First-principles data

According to MS0, NpCl₃ (neptunium trichloride) (P6₃/m, no. 176) (remark: doubtful: the run may have ended in a false, metastable or unconverged electronic or spin state) has a mean atomic volume of 25.1 Å3/atom. Measurements on it find a volume of 25.36 Å³/atom (diffraction).
At the PET-MAD-S 1.6 (machine-learned potential) level, Zn₅BeSe₂Te₄ (P3m1, no. 156) shows a c44 of 23.72 GPa, a Poisson's ratio (Voigt–Reuss–Hill average) of 0.274, a polycrystalline longitudinal elastic wave velocity vl of 4.047 km/s, a transverse wave speed cT in a polycrystalline solid of 2.256 km/s and an elastic Debye temperature θD of 253.7 K.